ordered Sc3Mg0.5Zn0.5N [R32, No. 155]
functional: PET-OMat-S (machine-learned potential)
remark: doubtful; without LO-TO splitting
highest Γ-point phonon frequency: 423 cm-1

ordered Ga0.25Al0.75P0.25Sb0.75 [R3m, No. 160]
functional: PET-OMAD-S (machine-learned potential)
lowest zone-center optical phonon frequency (negative if imaginary): 39.79 cm-1

Ta2FeSi2 [P4/mbm]
functional: TM
mean atomic volume: 14 Å^3/atom

Ba2TlPCl2 [P-6m2, No. 187], -2.25% uniaxial strain along [1-100]
functional: PBEsol
E(ε) − E(0): 1.675 meV atom⁻¹
uniaxial stress σ (positive in tension): -0.639 GPa

Hf4Ni3Au [Pm, No. 6]
functional: r2SCAN
density of electronic states g(E) within roughly 0.2 eV on either side of the Fermi level: 0.588 states/eV per atom

Na2SrSe2 [P-3m1, No. 164]
functional: MACE-MPA-0+D3(BJ) (machine-learned potential)
heat of formation: -1.5 eV per atom

CrSi2-type WAl2, at 6 GPa
functional: LAK
mean atomic volume: 15 Å^3/atom

Sc4SnPTe2 [P2/m, No. 10]
functional: LDA
density of electronic states g(E) within roughly 0.2 eV on either side of the Fermi level: 0.419 states/eV per atom

Pd4Se [P-42_1c, No. 114]
functional: rMS-RPBEl
density of electronic states g(E) within roughly 0.4 eV on either side of the Fermi level: 0.515 states/eV per atom

NbW3SSe7 [P3m1, No. 156], at 4.5 GPa
functional: r2SCAN+D3(BJ)
mean atomic volume: 19 Å^3/atom

ordered CdSe0.8Te0.2 [R3m, No. 160], +0.5% biaxial strain in the (11-20) plane
functional: HSE06
theoretical E_g^dir: 0.844 eV
E(ε) − E(0): 0.264 meV atom⁻¹
mean in-plane stress (negative in compression): 0.399 GPa
experimental value: CdSe0.8Te0.2 (alloy, P63mc): band gap = 1.56 eV (film, optical absorption)

Ga4NP2As [P3m1, No. 156], P3m1 order with 10% unlike pairs
functional: PET-OMAD-S (machine-learned potential)
mean atomic volume: 18 Å^3/atom

NbW2Mo8 [C2/m, No. 12], +2.4% biaxial strain in the (001) plane
functional: r2SCAN
density of electronic states g(E) within roughly 0.4 eV on either side of the Fermi level: 0.534 states/eV per atom
E(ε) − E(0): 23.14 meV atom⁻¹
mean in-plane stress (negative in compression): 9.529 GPa

LaPdAl5 [P4/mmm, No. 123]
functional: PET-OMat-S (machine-learned potential)
bulk modulus K: 79 GPa

CaScMn2Ge2 [P-3m1, No. 164]
functional: AM05
net magnetization: 1.1 Bohr magnetons per atom

EuZn [Pnma, No. 62]
functional: PBEsol
mean atomic volume: 26 Å^3/atom
experimental value: EuZn (Pm-3m): volume = 27.61 Å³/atom (diffraction)

Pd5Au [P4/mmm, No. 123]
functional: HSE06
bulk modulus K: 170 GPa

MgMnAu2 [Fm-3m, No. 225]
functional: WC
density of electronic states g(E) within roughly 0.2 eV on either side of the Fermi level: 0.442 states/eV per atom
⟨v_F⟩: 8.056 10⁵ m/s
spin polarization near E_F: -33.35 %
maximum local spin moment: 3.737 Bohr magnetons

NiAs-type baria [P6_3/mmc, No. 194], -2.4% biaxial strain in the (11-20) plane
functional: LDA
energy at which optical absorption first reaches 10 per micrometre: 3.603 eV
optical reflectance for 589 nm light: 16.37 %
index of refraction at 589 nm: 2.359
589 nm extinction coefficient: 0.000
index of refraction at 193 nm: 2.276
193 nm extinction coefficient: 1.313
experimental value: unstrained BaO (Fm-3m): refractive index = 1.883 (long-wavelength limit, n infinity)

B11 TiAg [P4/nmm]
functional: r2SCAN
remark: doubtful
⟨v_F⟩: 4.241 10⁵ m/s

SrAu2O2 [I41/amd]
functional: PBEsol+U
theoretical E_g^dir: 1.468 eV

SrCoF6 [R-3m, No. 166]
functional: HSE06
remark: doubtful: the cell isn't fully relaxed
theoretical energy band gap: 0.0 eV

ErIrSi3 [I4mm]
functional: r2SCAN
density of electronic states g(E) within roughly 0.2 eV on either side of the Fermi level: 1.103 states/eV per atom
spin polarization near E_F: -79.24 %
maximum local spin moment: 2.566 Bohr magnetons

Cs2FeBrF6 [I4/mmm, No. 139], spins ferromagnetic
functional: r2SCAN
length of lattice vector a: 7.033 Å
c lattice constant: 8.061 Å
ρ_calc: 4.294 g/cm^3
average nearest-neighbor distance ⟨d_NN⟩: 2.192 Å

CuV2Se6 [C2/m, No. 12]
functional: r2SCAN+rVV10
mean atomic volume: 20 Å^3/atom

FeAl5 [P-62m]
functional: optB88-vdW
density of electronic states g(E) within roughly 0.2 eV on either side of the Fermi level: 0.549 states/eV per atom
maximum local spin moment: 0.100 Bohr magnetons

tantalum(IV) selenide [Fmm2, No. 42], +2% biaxial strain in the (010) plane
functional: HSE06+D3(BJ)
theoretical energy band gap: 0.0 eV
experimental value: unstrained TaSe2 (phase not stated): band gap = 0 eV (a metal, no gap)

L12 MnPt3 [Pm-3m, No. 221]
functional: r2SCAN
second-order elastic constant C12: 183.2 GPa
second-order elastic constant C44: 120.4 GPa
maximum local spin moment: 4.043 Bohr magnetons
Hill-averaged Poisson ratio: 0.316
longitudinal acoustic velocity (polycrystalline average): 4.480 km/s
v_t (polycrystal): 2.323 km/s
experimental value: ordered moment = 3.6 μB (for Mn)

ordered Ag3Al0.5In1.5 [Cm, No. 8]
functional: PBEsol
ρ_calc: 9.173 g/cm^3
average nearest-neighbor distance ⟨d_NN⟩: 2.833 Å
length of lattice vector a: 15.13 Å
lattice parameter b: 3.018 Å
c lattice constant: 8.314 Å
angle between the a and c axes of the conventional cell: 103.8 °

ordered Ga0.875Al0.125S [P3m1, No. 156], +1% biaxial strain in the (0001) plane
functional: HSE06+D3
mean atomic volume: 22 Å^3/atom

BaCdAsF [P4/nmm, No. 129], +1.5% uniaxial strain along [001], other dimensions held
functional: DD-RSH-CAM
theoretical energy band gap: 1.9 eV

HgPb2Sn3Te5Se [Cm, No. 8]
functional: PET-MAD-S 1.6 (machine-learned potential)
bulk modulus K: 36 GPa